First-principles data

BaTiO3 (Pm, #6), neutral Ti-on-Ba antisite defect (Ti_Ba), supercell size: 30 atoms by HSE06 (remark: doubtful: the moment doesn't fit the electron count, so bands are partly filled on this k-mesh) => computed widest gap near the Fermi level 1.953 eV, computed gap between filled and empty levels 0.000 eV, net spin moment of the cell 1 μB, largest spin moment on one atom 0.820 μB; vs experiment: undoped BaTiO3 (P4mm): band gap = 3.2 eV
Cs2PtI6 (Fm-3m, #225) by PBEsol => lattice constant a 11.29 Å; vs experiment: a = 11.158 Å (diffraction)
Zr2VW3Si3 (Amm2, #38) by LAK (remark: doubtful: it includes the strain energy of another functional's geometry) => energy of mixing from ZrWSi and VWSi in the P-62m structure 34.75 meV/atom
Si5C (Imm2, #44), (1 0 0) slab, 3.5 Å thick film by PBE => computed smallest direct gap 1.382 eV
RbO3Cl (R3m, #160), neutral Cl vacancy (V_Cl), 35-atom supercell, elemental reference states by PBEsol+D3(BJ) (remark: doubtful: it includes the strain energy of another functional's geometry) => formation energy 1.4 eV
sinoite (Si2N2O) by HSE06@PBE => computed widest gap near the Fermi level 6.398 eV, computed gap between filled and empty levels 6.398 eV
Cd3SSeTe (Imm2) by PET-OMAD-S (machine-learned potential) => formation energy -0.5 eV per atom
L10 NiPd, (1 1 0) slab, 11.5 Å thick film by PBE => density of states within about 0.2 eV of the Fermi level 1.666 states/eV per atom, spin polarisation near the Fermi level -77.27 %, largest spin moment on one atom 0.869 μB
BiScO3 (R3c, #161) by B3LYP => computed widest gap near the Fermi level 4.696 eV, computed gap between filled and empty levels 4.696 eV
Ni, (1 1 1) slab, 7.9 Å thick film by PBEsol => magnetic moment 0.6 μB per atom
NaC (I4_1/acd, #142), (1 1 0) slab, 4.8 Å thick film by PBE+D4 => electron affinity 1.0 eV
Sr2ZnB2O6 (C2/m, #12) by MACE-MPA-0+D3(BJ) (machine-learned potential) => volume 12 Å³ per atom
SrSi2 (P4_132, #213), (0 0 1) slab, 6.5 Å thick film by PBEsol => work function 3.5 eV
PbSnSSe (R3m), (11-20) surface, 8.4 Å film by HSE06@PBE => electron affinity 3.3 eV
NbMoC2 (P-3m1), neutral C interstitial, 36-atom cell, from the pure elements by PET-OMat-S (machine-learned potential) => formation energy 2.6 eV
NbWSTe3 (P3m1, #156), neutral Te interstitial (Te_i), supercell size: 24 atoms by rSCAN (remark: doubtful: the cells may differ in a second way, such as a distortion that only some of them made, so their differences needn't come from the stated change) => density of states within about 0.4 eV of the Fermi level 0.382 states/eV per atom